{"compound": "Tl2O", "space_group": "R-3m", "system": "sheet, 1 layer", "method": "SevenNet-l3i5+D3(BJ) (machine-learned potential)", "formation energy per atom [eV per atom]": -0.5}
{"compound": "GeNi2Pt4Si5", "space_group": "Pm", "method": "LDA", "remark": "doubtful: it includes the strain energy of another functional's geometry", "formation energy per atom [eV per atom]": -0.5}
{"compound": "N8Si3Zr3", "space_group": "C2", "method": "PBE", "formation energy per atom [eV per atom]": -1.1}
{"compound": "TaNBr", "space_group": "P3m1", "method": "PBE", "remark": "doubtful: it includes the strain energy of another functional's geometry", "formation energy per atom [eV per atom]": -0.4}
{"compound": "C2Si5Sn", "space_group": "Amm2", "method": "r²SCAN", "remark": "doubtful: it includes the strain energy of another functional's geometry", "formation energy per atom [eV per atom]": 0.4}
{"compound": "AsGaInP", "space_group": "P3m1", "method": "r2SCAN+D3(BJ)", "remark": "doubtful: it includes the strain energy of another functional's geometry", "formation energy per atom [eV per atom]": -0.4}
{"compound": "SnNb2S6", "space_group": "C2/m", "system": "sheet, 1 layer", "method": "PBE+D3(BJ)", "formation energy per atom [eV per atom]": -0.7}
{"compound": "MoN2Zr", "space_group": "P-6m2", "method": "LDA", "remark": "doubtful: it includes the strain energy of another functional's geometry", "formation energy per atom [eV per atom]": -1.3}
{"compound": "InSbSe3", "space_group": "R3m", "system": "two-dimensional (2D) nanosheet, 1 ML", "method": "MS2", "remark": "doubtful: it includes the strain energy of another functional's geometry", "formation energy per atom [eV per atom]": -0.4}
{"compound": "Ca2N2Zn", "space_group": "I4/mmm", "expt.": "formation enthalpy -379 kJ/mol, or -0.785 eV/atom (298 K, calorimetry)", "method": "PET-OMat-S (machine-learned potential)", "formation energy per atom [eV per atom]": -0.8}
{"compound": "ZrPtSi2", "space_group": "Pmn21", "method": "PET-MAD-S 1.6 (machine-learned potential)", "formation energy per atom [eV per atom]": -0.8}
{"compound": "GeN4SiSn", "space_group": "P2_1/m", "method": "PET-MAD-S 1.6 (machine-learned potential)", "formation energy per atom [eV per atom]": -0.4}